Computed values

formula	space group	system	method	remark	result	experiment
orthorhombic BaAg2ZrTe4	Cmm2	+2% uniaxial strain parallel to [100]	SevenNet-l3i5 (machine-learned potential)	-	energy relative to the unstrained structure 0.757 meV/atom; uniaxial stress σ (positive in tension) 0.373 GPa	-
monoclinic InTaCl8	P2	biaxially strained by -0.75% in the (010) plane	HSE06@PBE	-	calculated lowest direct bandgap 4.202 eV	-
orthorhombic TiRuIr2O8	Cmm2	-1.6% uniaxial strain parallel to [010]	DFT-PBE	-	a-axis length 6.444 Å; cell parameter along the b axis 6.390 Å; unit-cell edge length c 6.271 Å; crystallographic density Dx 8.506 g/cm^3; avg. NN distance rNN 1.965 Å; shortest O–neighbor distance in the first coordination shell 1.944 Å	-
bismutocolumbite (BiNbO4)	-	applied [100]–[010] shear of +1.5%	DFT-PBEsol	-	calculated band gap 2.97 eV	unstrained BiNbO4 (Pnna): band gap = 3.08 eV (powder, diffuse reflectance)
rhombohedral PdGeO2	R-3m	biaxially strained by -1.2% in the (0001) plane	MACE-MPA-0 (machine-learned potential)	-	energy relative to the unstrained structure 1.696 meV/atom; mean in-plane normal stress in the tension-positive convention -1.842 GPa	-
monoclinic GeSi2N4	Pm	biaxially strained by -3.6% in the (100) plane	GFN1-xTB (tight binding)	-	calculated band gap 4.00 eV	-
orthorhombic ordered Sn0.5Si0.5O2	Cmmm	biaxially strained by +0.75% in the (001) plane	DFT-PBEsol	-	longest center-to-vertex distance in the Si coordination polyhedron 1.864 Å; out-of-plane strain normal to (001) -0.490 %	-
trigonal NaBiTeSe	P3m1	P3m1 atomic arrangement with 50% mixed pairs	DFT-PBE	-	cell volume per atom 37.8 Å³/atom	-
tetragonal LiNi2F6	P42nm	-	PBE+U	-	max. atomic spin moment ms 2.340 μB	-
trigonal PbCd2ZnSe4	P3m1	-	GLLB-SC	-	calculated lowest direct bandgap 2.004 eV	-
PbZnSe2	P-6m2	-	rev-vdW-DF2	-	ΔHf -0.37 eV atom⁻¹	-
rock-salt YSe	-	-	WC	-	cell volume per atom 23.1 Å³/atom	volume = 23.76 Å³/atom (diffraction)
rutile HfO2	P42/mnm	-	GW (G₀W₀@PBE)	-	calculated band gap 5.54 eV	HfO2 (phase not stated): band gap = 5.68 eV (approximate value)
Ca3Au8	Im-3m	at 4.5 GPa	DFT (r2SCAN)	-	mean density of states in a window of roughly ±0.4 eV centred on EF 0.382 states/eV per atom	-
cubic Zr3N4	I-43d	-	DFT-PBE	-	calculated band gap 1.54 eV	Zr3N4 (cubic (c-Zr3N4), I-43d): band gap = 1.6 eV
trigonal Ni2Au2In3Sn3	P3m1	-	DFT-PBE	-	calculated band gap 0.00 eV	-
Mo6Cr6Fe	R-3m	-	DFT-PBE	-	magnetization M 0.00 μ_B/atom	-
MnTe2	Pa-3	-	revPBE	-	mean density of states in a window of roughly ±0.4 eV centred on EF 0.760 states/eV per atom; spin polarisation of the electronic states near the Fermi level -71.50 %; max. atomic spin moment ms 1.200 μB	ordered moment = 4.28 μB (for Mn, at 4 K)
GeSiCSn	P3m1	-0.8% uniaxial strain along [11-20]	DFT-PBE	-	cell volume per atom 18.9 Å³/atom	-
rhombohedral CdBe4S4Te	R3m	-	PET-OMat-S (machine-learned potential)	-	stiffness matrix element C44 14.56 GPa; ν_VRH 0.286; longitudinal sound velocity vl (polycrystalline) 5.088 km/s; transverse wave speed cT in a polycrystalline solid 2.784 km/s; θD from elastic constants 352.6 K	-
rhombohedral Ti2TaNbCo8	R3m	at 7.5 GPa	DFT-PBEsol	-	cell volume per atom 11.7 Å³/atom	-
InGaAl2O6	R3	-0.5% biaxial strain in the (0001) plane	DFT-PBE	-	calculated lowest direct bandgap 2.959 eV	-
WC-type NbN	P-6m2	-0.5% uniaxial strain along [0001]	DFT (r2SCAN)	without LO-TO splitting	highest optical phonon frequency at Γ 543 cm^-1	-
NiSe	-	ultrathin sheet	DFT (LDA)	-	mean density of states in a window of roughly ±0.2 eV centred on EF 1.692 states/eV per atom	-
rhombohedral ScZnInO4	R3m	-	DFT-PBEsol	-	cell volume per atom 12.6 Å³/atom	-
Y3InN4	Pm-3m	-	DFT-PBE	-	calculated band gap 0.00 eV	-
orthorhombic Nb2WMoS8	Pmm2	at the lattice parameters of Nb2WMoSe8	DFT (r2SCAN)	doubtful: the average over energy may be far from the value at the Fermi level itself, and can even change the other way	mean density of states in a window of roughly ±0.4 eV centred on EF 0.388 states/eV per atom	-
trigonal InGaAlP3	P3m1	starting from P3m1 structure 2	DFT-PBE	-	crystallographic density Dx 3.723 g/cm^3; avg. NN distance rNN 2.408 Å; a-axis length 3.997 Å; unit-cell edge length c 19.63 Å; shortest Ga nearest-neighbor distance 2.372 Å	-
tetragonal TiNbC2	P4/mmm	-	revPBE	-	calculated band gap 0.00 eV	-
SrGe2	P6/mmm	-	DFT (LDA)	-	crystallographic density Dx 5.371 g/cm^3; avg. NN distance rNN 2.794 Å; a-axis length 4.375 Å; unit-cell edge length c 4.344 Å; ⟨dNN⟩ (Sr site, 12-fold coordination) 3.331 Å	-
orthorhombic TiMo	Cmmm	applied [100]–[010] shear of +1.2%	DFT-PBEsol	-	mean density of states in a window of roughly ±0.2 eV centred on EF 1.138 states/eV per atom; avg. Fermi velocity vF 4.647 10⁵ m/s; energy relative to the unstrained structure 0.331 meV/atom; τ 0.573 GPa	-
trigonal SnPt2Te6	P-3m1	-	DFT-PBE	doubtful: it includes the strain energy of another functional's geometry	ΔHf -0.27 eV atom⁻¹	-